Compound & Space group & Theory & Remark & Result & measured \\
\hline
Cs2SiAsP & P-1 & r2SCAN & - & ε_elec from r2SCAN 5.48 & - \\
CuTe2 & P-3m1 & r²SCAN+rVV10 & - & formation energy from the elements -0.01 eV atom⁻¹ & - \\
BaTeO3 & P21/m & r²SCAN+rVV10 & without LO-TO splitting & maximum zone-center phonon frequency (no LO-TO splitting) 752 cm⁻¹ & highest zone-centre phonon 750 cm⁻¹ (infrared absorption) \\
Na2SiO3 & Cmc21 & r²SCAN, static, by perturbation theory & - & static powder SHG coefficient 0.07 pm/V; directional maximum of static d_SHG for like polarizations 0.15 pm/V & - \\
NiSi2P3 & Imm2 & r²SCAN, Reuss's bound at 300 K & - & bulk modulus (Reuss bound) at 300 K calculated with r²SCAN 112.1 GPa & - \\
HfMo2O8 & P-3m1 & r2SCAN & without LO-TO splitting & maximum zone-center phonon frequency (no LO-TO splitting) 1024 cm⁻¹ & - \\
CsRbSeO4 & P3m1 & r2SCAN & - & net magnetic moment μ 0.00 μB per atom & - \\
CsHBr2 & Cmce & HSE06 & - & calculated band-gap energy 5.80 eV & - \\